Crystal & Space group & System & Theory & Calculated width of the largest electronic gap close to EF [eV] & Calculated electronic gap between occupied and empty levels [eV] & experiment \\
\hline
layered hexagonal aluminum nitride & - & - & HSE06@PBE & 4.518 & 4.518 & AlN (wurtzite, P63mc): band gap 6.2 eV (300 K, direct) \\
ordered CdSe0.75Te0.25 & Cm & bromine incorporated on the selenium sublattice (site 2 of 3), 1 out of 12 & PBEsol & 0.254 & 0.000 & - \\
KRbAgAlF6 & F-43m & neutral fluorine vacancy defect, 40-atom simulation cell & PBE & 1.847 & 0.380 & - \\
ordered MoS1.5Se0.5 & P-6m2 & neutral sulfur vacancy defect (site 2 of 3), 36-atom simulation cell & HSE06@PBE & 0.615 & 0.615 & MoS1.5Se0.5 (alloy, P63/mmc): optical gap 1.79 eV (1 layer, photoluminescence) \\
LiBr & I4/mmm & neutral Li vacancy, under +2% of biaxial strain in the (001) plane, 32-atom cell & r2SCAN & 5.705 & 0.000 & undoped LiBr (rock salt, Fm-3m): band gap 7.6 eV (mostly low-temperature values) \\
antifluorite Li2Se & Fm-3m & - & HSE06+D3(BJ) & 3.888 & 3.888 & - \\
tin(IV) selenide & I-42d & - & LDA & 1.123 & 1.123 & SnSe2 (CdI2 type, P-3m1): band gap 1.03 eV (single crystal, 77 K, indirect, forbidden transitions, phonon energy ignored, optical absorption edge) \\
2H-copper indium oxide & P63/mmc & - & optB86b-vdW+U & 0.475 & 0.475 & - \\